{"formula": "beta-Ag2Te", "case": "+4.5% biaxial strain in the (001) plane", "xc": "PET-OMat-S (machine-learned potential)", "mean atomic volume [Å3/atom]": 24.5, "experimental value": "unstrained Ag2Te (P21/c): volume 22.58 Å³/atom (295 K, diffraction)"}
{"formula": "Al2YScN4", "sg": "P2/m, no. 10", "case": "-4.5% biaxial strain in the (010) plane", "xc": "SevenNet-0+D3(BJ) (machine-learned potential)", "mean atomic volume [Å3/atom]": 10.2}
{"formula": "Mg2Zn2SeTe3", "sg": "Fmm2", "case": "-0.5% uniaxial strain along [100]", "xc": "r2SCAN", "mean atomic volume [Å3/atom]": 29.2}
{"formula": "Y2Sc3N5", "sg": "C2/m", "case": "+3% uniaxial strain along [100]", "xc": "PBEsol", "mean atomic volume [Å3/atom]": 12.7}
{"formula": "NiCoMn2", "sg": "Pmmm, no. 47", "case": "at 12 GPa", "xc": "PET-OMat-S (machine-learned potential)", "mean atomic volume [Å3/atom]": 10.1}
{"formula": "VAg5O4", "sg": "Pmn2_1, no. 31", "xc": "PBE+U", "mean atomic volume [Å3/atom]": 16.2}
{"formula": "AlGa2Sb3", "sg": "P3m1, no. 156", "xc": "BLYP", "mean atomic volume [Å3/atom]": 32.0}
{"formula": "GeSnO3", "sg": "Amm2, no. 38", "xc": "PET-OMat-S (machine-learned potential)", "mean atomic volume [Å3/atom]": 13.9}
{"formula": "NbHf3N4", "sg": "C2/m, no. 12", "case": "-2.4% biaxial strain in the (010) plane", "xc": "PBE", "mean atomic volume [Å3/atom]": 11.2}
{"formula": "antiperovskite GaMn3C", "sg": "Pm-3m, no. 221", "xc": "PET-OMat-S (machine-learned potential)", "mean atomic volume [Å3/atom]": 11.0, "experimental value": "volume 11.83 Å³/atom (diffraction)"}
{"formula": "LaLiSb2O7", "sg": "I-4m2, no. 119", "xc": "r2SCAN", "mean atomic volume [Å3/atom]": 13.6}
{"formula": "ordered Zr0.25Ti0.75O2", "sg": "C222, no. 21", "xc": "PBE", "mean atomic volume [Å3/atom]": 12.5}